Computed values

Mg2CoZn3 (R-3m)
functional: DFT (r2SCAN)
density: 5.55 g/cm^3
decomposition energy (negative if stable): -2 meV/atom
cohesive energy: 2.22 eV/atom
density of states at the Fermi level: 0.36 per eV per atom

AgGaTeSe (I212121), (110) facet
functional: DFT (r2SCAN)
surface energy per unit area: 0.30 J/m²

CaMg2UN4 (I4/mmm), (100) facet
functional: DFT (r2SCAN)
surface energy per unit area: 0.79 J/m²

LaCuOTe (P4/nmm)
functional: hybrid DFT (HSE06)
theoretical direct band gap: 2.17 eV
theoretical fundamental gap including spin–orbit effects: 1.94 eV
measured: band gap 2.3 eV (ZrCuSiAs type), band gap 2.4 eV (powder, optical measurement)

BiIn3S6 (P21/m)
functional: AMSET without the carriers' screening of phonons (r2SCAN's bands fitted to HSE06's, with spin-orbit coupling)
p-type carrier mobility at 900 K computed with AMSET: 0.0 cm² V⁻¹ s⁻¹
p-type PF_max (AMSET, 900 K): 1.8 μW/(cm K²)
p-type Seebeck coefficient S (10¹⁹ cm⁻³, 900 K, AMSET): 577 μV K⁻¹
maximum p-type thermoelectric figure of merit at 900 K (assumed κL): 0.15
AMSET-calculated p-type mobility at 900 K along the axis with the second-highest mobility: 0.0 cm² V⁻¹ s⁻¹
polar optical phonon scattering rate of holes in the pure crystal at 900 K: 1064.0 per ps

FeCo4Al3 (P4/mmm)
functional: DFT (r2SCAN)
remark: the magnetic order is undecided
magnetization M: 0.68 μB/atom

FeB-type TiSi
functional: G0W0@r2SCAN
τe at 2 eV (G₀W₀): 6.1 fs
electron IMFP at 2 eV (G0W0): 1.1 nm
electron IMFP at 5 eV (G0W0): 0.5 nm
G0W0 hole lifetime at 2 eV: 7.6 fs
hole λ_inel (2 eV, G₀W₀): 2.1 nm

Sr3Ga2N4 (Pnna), carriers: electrons
functional: HSE06 with spin-orbit coupling where it matters, over all directions
effective mass of electrons: 0.28 m0

LiAlTiO4 (Imma), (110) facet
functional: DFT (r2SCAN)
surface energy per unit area: 1.15 J/m²

In11S16 (P-4m2)
functional: r2SCAN+rVV10
cell volume per atom: 23.5 Å³ per atom

Li8Au (I4/mmm)
functional: the Boltzmann equation for a metal (r2SCAN, scaled by Ziman's formula, with PBEsol's spin-orbit correction)
phonon-limited resistivity at 77 K from the Ziman formula (r2SCAN, including any spin-orbit correction): 3.02 micro-ohm cm

Cu4MnTe4 (C2/m)
functional: r2SCAN+U
density: 6.64 g/cm^3
decomposition energy (negative if stable): 52 meV/atom
density of states at the Fermi level: 0.45 per eV per atom

FeB2 (Pnma)
functional: a search for other structures (r2SCAN, from learned potentials' guesses)
energy of the lowest competing structure found in a search relative to this crystal: 25 meV/atom

TaVB3 (Cmcm)
functional: r2SCAN, harmonic
min. optical phonon freq. at Γ (DFT-r2SCAN, neg. if imag.): 143 cm^-1
max. phonon frequency at q = 0 (r2SCAN, without NAC): 937 cm^-1
softest cell-doubling zone-boundary phonon in r2SCAN (imaginary frequencies given as negative): 68 cm^-1
largest imaginary phonon frequency (r2SCAN, given as negative, 0 if none): 0 cm^-1
r²SCAN maximum phonon frequency ω_max: 937 cm^-1
average phonon frequency (r2SCAN): 463 cm^-1

Ca2TiSnSi2O10 (P-1)
functional: DFT (r2SCAN)
maximum directional lattice thermal conductivity at 300 K from the Boltzmann transport equation with r2SCAN: 3.33 W/(m·K)

La3HgO2 (Immm)
functional: DFT (r2SCAN)
cell volume per atom: 23.3 Å³ per atom

MgCd2ZnTe4 (I-4)
functional: r2SCAN+rVV10
magnetization M: 0.00 μB/atom

BeGa2O4 (R-3)
functional: DFT (r2SCAN)
bulk modulus B0: 160 GPa

Sn2Sb2Te4S (P-3m1)
functional: hybrid DFT (HSE06)
magnetization M: 0.00 μB/atom

CsCrO3F (Cc)
functional: DFT (r2SCAN)
density: 3.57 g/cm^3
decomposition energy (negative if stable): -11 meV/atom
cohesive energy: 4.47 eV/atom

CuHg2InSe4 (Cm)
functional: r2SCAN+rVV10
remark: without scattering by electrons
κL along a at 300 K (BTE, r2SCAN): 0.51 W/(m·K)
phonon thermal conductivity along b at 300 K from r²SCAN Boltzmann transport calculations: 0.80 W/(m·K)
r2SCAN BTE lattice thermal conductivity along c at 300 K: 0.61 W/(m·K)
isotopically pure average lattice thermal conductivity at 300 K (r2SCAN, BTE): 0.62 W/(m·K)
maximum directional lattice thermal conductivity at 300 K from the Boltzmann transport equation with r2SCAN: 0.80 W/(m·K)

Ba2HfO4 (I4/mmm)
functional: B3LYP
magnetization M: 0.00 μB/atom

aragonite CaCO3
functional: strained cells' levels (r2SCAN, without spin-orbit coupling)
deformation potential constant E1 for electrons: 2.0 eV

Pb2SeI2 (R-3m), (0001) facet
functional: r2SCAN+rVV10
ionization potential (IP): 6.17 eV

B2 ScMg (Pm-3m)
functional: Meep, on r2SCAN
WGP extinction ratio at 248 nm: 31.2 dB
optical transmission through the wire-grid polarizer (WGP) at 248 nm: 44 %

TbCuOS (P4/nmm)
functional: hybrid DFT (HSE06)
remark: 4f levels left out
theoretical bandgap: 2.73 eV

BaZnO2 (P3121), temperature: 300, carriers: electrons, doping: 19
functional: AMSET in r2SCAN with spin-orbit coupling
μn at 300 K from AMSET: 48 cm² V⁻¹ s⁻¹
n-type Seebeck coefficient S (10¹⁹ cm⁻³, 300 K, AMSET): -158 μV K⁻¹
peak n-type thermoelectric power factor S²σ at 300 K from AMSET: 3.7 μW/(cm K²)

Cu2GaBSe4 (I-4), (101) facet
functional: r2SCAN+rVV10
surface energy per unit area: 0.56 J/m²

benitoite-type BaSi4O9
functional: AMSET (on r2SCAN's bands)
μe in the photodiode: 17.5 cm² V⁻¹ s⁻¹
μp in the photodiode: 2.4 cm² V⁻¹ s⁻¹

tetragonal NbRu
functional: DFT (r2SCAN)
magnetization M: 0.21 μB/atom

Cu3MgO4 (P42/m)
functional: r2SCAN+U
theoretical bandgap: 1.17 eV

Sc4ZrN4 (I4/m)
functional: DFT (r2SCAN)
bulk modulus B0: 177 GPa